DFT results

1. Rb2OsCl6 (space group I4/mmm, tetragonal): r2SCAN+rVV10 atomic volume 26.4 Å^3/atom
2. Ti3NiIr2ZnAl2 (space group Amm2, orthorhombic): r²SCAN atomic volume 14.6 Å^3/atom
3. Au2CuAl (space group P4/mmm): r²SCAN atomic volume 15.2 Å^3/atom
4. Li3BiMg2O6 (space group C2/m, monoclinic): r²SCAN atomic volume 9.9 Å^3/atom
5. TiPt3 (space group P63/mmc): r²SCAN atomic volume 15.1 Å^3/atom [experiment: TiPt3 (P-3m1): volume 14.61 Å³/atom (diffraction)]
6. Cu5Au5In2 (space group C2/m): r²SCAN atomic volume 15.7 Å^3/atom
7. ordered InSb0.75As0.25 (space group P-43m, cubic): r2SCAN+rVV10 atomic volume 33.0 Å^3/atom
8. Ni2Mn3W(PO4)6 (space group P1, triclinic): r2SCAN+U atomic volume 12.2 Å^3/atom
9. K4Tl3Br8 (space group C2/m, monoclinic): r2SCAN+rVV10 atomic volume 35.3 Å^3/atom
10. Cs2PrNdS4 (space group P2/m, monoclinic): r2SCAN+rVV10 atomic volume 31.1 Å^3/atom
11. C17H18O3 (space group Cc, monoclinic): r2SCAN+rVV10 atomic volume 8.6 Å^3/atom
12. SnP2O6 (tin(II) metaphosphate) (space group P21/c, monoclinic): r2SCAN+rVV10 atomic volume 14.4 Å^3/atom